According to HSE06, Lu2Ga (space group I4/mmm) (on the lattice of Y2Ga) has a calculated bandgap of 0.0 eV. According to rMS-RPBEl, NbWIr6 (space group P-6m2) has a DOS within ~0.2 eV of EF of 0.426 states/eV per atom. According to TASK, ScInO3 (space group R-3) has a CBM effective mass of 0.57 m_e. According to LDA, Mg4TaNbN6 (space group Cm) (at a pressure of 7.5 GPa) has a calculated bandgap of 1.7 eV. At the PBEsol level, LiIn3P2Se2 (space group P-4m2) (remark: without LO-TO splitting) shows a highest optical phonon frequency at Γ of 354 cm-1. According to r2SCAN, NbNiSi (space group P-62m) has a ρ of 7.390 g/cm^3, a mean distance to the closest neighbouring atom of 2.440 Å, a lattice constant a of 6.172 Å, a length of lattice vector c of 3.672 Å and a Nb-site bond length averaged over the 15 nearest neighbours of 2.865 Å. According to r2SCAN, Tl2BaSn2Te4 (space group C2/m) (-3% uniaxial strain along [010]) has a lattice constant a of 18.67 Å, a unit-cell edge length b of 4.351 Å, a length of lattice vector c of 9.123 Å, a ρ of 6.521 g/cm^3, a mean distance to the closest neighbouring atom of 3.093 Å and a shortest bond length from Ba to its first coordination sphere of 3.437 Å. At the r2SCAN level, Ba2ZnIn (space group P4/mmm) shows an average volume per atom of 37 Å^3/atom. At the r2SCAN level, YSc2InN4 (space group P4mm) shows an average volume per atom of 13 Å^3/atom. At the LDA level, Cs2Na2SeTe (space group P4mm) shows a lowest zone-centre optic mode frequency (negative when imaginary) of 45.61 cm-1, an average high-frequency dielectric constant of 4.526, a long-wavelength refractive index n∞ averaged over polarisation directions of 2.127 and an optical birefringence (extraordinary minus ordinary) of -0.021. At the PBEsol level, CaZnLaAg (space group P4mm) shows a formation enthalpy of -0.3 eV atom⁻¹. According to PBEsol, Ba2LiMgAu4Zn4 (space group C2/m) has a bulk modulus K of 60 GPa. According to rSCAN, HfRu2Cd (space group P4/mmm) has a DOS within ~0.2 eV of EF of 0.741 states/eV per atom, a ⟨vF⟩ of 3.831 10⁵ m/s, a degree of spin polarisation around EF of -30.69 % and a maximum site-projected spin moment of 0.434 μB. At the SevenNet-0 (machine-learned potential) level, BaMgAs2 (space group P-6m2) shows a formation enthalpy of -0.8 eV atom⁻¹. At the TASK level, BeMn3S4 (space group Cm) shows a magnetization M of 0.0 μ_B/atom. According to r2SCAN, InSn (space group P4/mmm) has a bulk resistivity × MFP, c direction of 8.541 10⁻¹⁶ Ω m². At the PET-MAD-S 1.6 (machine-learned potential) level, KBaSb (space group F-43m) shows an average volume per atom of 46 Å^3/atom. According to PBEsol, Li2CdSiSe2STe (space group Cm) (+2.4% biaxial strain in the (001) plane) has a lowest zone-centre optic mode frequency (negative when imaginary) of 50.59 cm-1, an average high-frequency dielectric constant of 6.335 and a long-wavelength refractive index n∞ averaged over polarisation directions of 2.517. According to r2SCAN, AlSiCN (space group P3m1) (at a pressure of 2 GPa) (remark: without LO-TO splitting) has a highest optical phonon frequency at Γ of 811 cm-1. According to GW (G₀W₀@HSE06), BaSnTeO6 (space group P-6c2) (in the BaGeTeO6 lattice) has a calculated minimum direct energy gap of 6.630 eV. According to PET-OMat-S (machine-learned potential), PbHgSeTe (space group P3m1) has an average volume per atom of 39 Å^3/atom. Experiment gives SiS2 (I-42d) a volume of 21.34 Å³/atom (diffraction). According to HSE06+D3(BJ), SiS2 (space group P42/nmc) has an average volume per atom of 20 Å^3/atom. According to PET-OMAD-S (machine-learned potential), MgCd5S2Te4 (space group P3m1) (at 3 GPa) has a lowest zone-centre optic mode frequency (negative when imaginary) of 16.73 cm-1. According to MS0, wurtzite SiGe (at a pressure of 1 GPa) has a calculated minimum direct energy gap of 1.269 eV. At the PBEsol level, tetragonal SnP shows an average volume per atom of 22 Å^3/atom. At the DD-r2SCANH level, Rb2AuCuSe2 (space group C2/m) (in the Cs2AuCuSe2 lattice) shows a calculated bandgap of 3.2 eV. At the r2SCAN level, TaNbCN (space group P-3m1) (in the TaMoCN lattice) shows a DOS within ~0.2 eV of EF of 0.472 states/eV per atom. According to HSE06, Ba2MgAu (space group P3m1) (remark: doubtful: it includes the strain energy of another functional's geometry) has a formation enthalpy of -0.3 eV atom⁻¹. According to r2SCAN+D3(BJ), Ge2SSe3 (space group Cm) has an average volume per atom of 29 Å^3/atom. According to MACE-MPA-0 (machine-learned potential), HfNb3O6 (space group R-3) has a shear modulus (VRH average) of 51.27 GPa, a modulus of elasticity (Hill average) of 136.2 GPa, a c11 of 197.1 GPa, a c12 of 100.9 GPa, a c13 of 100.6 GPa and a c33 of 192.4 GPa. At the r2SCAN+rVV10 level, TaNb2MoCo2 (space group Fmm2) shows a formation enthalpy of -0.1 eV atom⁻¹. According to r2SCAN, Ga2AlNAs2 (space group Cm) has a DOS within ~0.2 eV of EF of 0.017 states/eV per atom, a shear modulus (VRH average) of 57.82 GPa, a modulus of elasticity (Hill average) of 144.2 GPa, a Voigt-Reuss-Hill Poisson ratio ν_VRH of 0.247, a polycrystalline longitudinal sound velocity of 5.860 km/s and an aggregate shear-wave velocity VS of 3.397 km/s.